DFT results

gallium oxyhydroxide (space group R3m, #160); HSE06; computed energy gap 5.64 eV [measured: GaO(OH) (α, Pnma): optical gap = 5.27 eV (direct allowed transition, sol-gel dip-coated film on quartz, UV-VIS absorption)]
cubic KBH4 (space group F-43m); DD-r2SCANH; computed energy gap 9.79 eV
Sr2CrSbO6 (space group I4/m, #87); r2SCAN+U; computed energy gap 2.18 eV
LiBa2AsTe (space group P63/mmc); r2SCAN+rVV10; computed energy gap 1.48 eV
cubic double perovskite cesium silver indium bromide; DD-r2SCANH with spin-orbit coupling; computed energy gap 2.36 eV [measured: optical gap = 2.36 eV (powder, diffuse reflectance)]
Li6BeN3 (space group R-3m, #166); r²SCAN; computed energy gap 0.00 eV
palladium(II) chloride (space group P4_2/m, #84); HSE06; computed energy gap 2.08 eV
Ag2PdBr6 (space group C2/m); HSEsol; computed energy gap 0.53 eV